DFT results

compound; space group; method; result; measured
Ca3ZrZn4; #123; r2SCAN meta-GGA; "elastic tensor component C11 77.5 GPa; elastic tensor component C12 39.6 GPa; elastic tensor component C13 33.2 GPa; elastic tensor component C33 77.2 GPa; elastic tensor component C44 38.5 GPa; elastic tensor component C66 48.6 GPa"; -
C3H10Cd2N2Se2; #36; r²SCAN+rVV10; "elastic tensor component C44 6.0 GPa; elastic tensor component C55 4.8 GPa; elastic tensor component C66 4.1 GPa"; -
KYC8O8; #124; r2SCAN meta-GGA; "elastic tensor component C11 70.7 GPa; elastic tensor component C12 17.2 GPa; elastic tensor component C13 42.3 GPa; elastic tensor component C33 144 GPa; elastic tensor component C44 43.6 GPa; elastic tensor component C66 23.5 GPa"; -
B20 iron monosilicide; -; r2SCAN meta-GGA; "elastic tensor component C11 367 GPa; elastic tensor component C12 112 GPa; elastic tensor component C44 139 GPa"; C11 316.7 GPa (single crystal, 300 K), C12 113 GPa (single crystal, 300 K), C44 125.2 GPa (single crystal, 300 K)
Mg8Pd2Pt; #71; r2SCAN meta-GGA; "elastic tensor component C11 110 GPa; elastic tensor component C12 56.2 GPa; elastic tensor component C13 55.1 GPa; elastic tensor component C22 89.9 GPa; elastic tensor component C23 62.7 GPa; elastic tensor component C33 94.5 GPa"; -
HfNiAs2; #129; r2SCAN meta-GGA; "elastic tensor component C11 221 GPa; elastic tensor component C12 98.4 GPa; elastic tensor component C13 115 GPa; elastic tensor component C33 201 GPa; elastic tensor component C44 68.7 GPa; elastic tensor component C66 70.1 GPa"; -
Hf3CoSi3; #12; r2SCAN meta-GGA; "elastic tensor component C44 135 GPa; elastic tensor component C55 102 GPa; elastic tensor component C66 114 GPa; elastic tensor component C15 -3.1 GPa; elastic tensor component C25 5.8 GPa; elastic tensor component C35 6.4 GPa"; -
BiMn(BO3)2; P-1; r²SCAN+U; "elastic tensor component C45 2.9 GPa; elastic tensor component C46 -16.2 GPa; elastic tensor component C56 -26.9 GPa"; -